Simulation summary

| compound | symmetry | system | method | remark | result | experiment |
|---|---|---|---|---|---|---|
| W2B | I4/mcm | pressure: 6 GPa | PET-OMat-S (machine-learned potential) | - | volume 12 Å³ per atom | W2B (I4/mcm) at ambient pressure: volume = 12.26 Å³/atom (diffraction) |
| Ba2AsTaO6 | Fm-3m | - | revM11 | - | calculated band gap 8.6 eV | - |
| C4H9NO2Se | P-1 | +1% [010] uniaxial strain | DD-r²SCANH | - | calculated band gap 6.8 eV | - |
| SrSnNb2O6 | R3m | pressure: 4 GPa | DFT-HSE06 | - | calculated band gap 0.0 eV | - |
| Cs2NaZnF6 | Fm-3m | - | r²SCAN+SOC | - | calculated band gap 0.0 eV | - |
| Sr5N2Se2 | C2/m | at 4 GPa | DFT-r2SCAN | - | calculated smallest direct gap 1.419 eV | - |
| Ti4PdCu | P4/mmm | - | optB88-vdW | doubtful: it includes the strain energy of another functional's geometry | energy of formation -0.3 eV per atom | - |
| CoNiPt6 | I4/mmm | - | DFT-r2SCAN | - | density 18.64 g/cm³; mean distance to the nearest neighbour 2.650 Å; lattice constant a 3.876 Å; lattice constant c 15.28 Å; mean distance from the Co site to its 12 nearest neighbours 2.660 Å | - |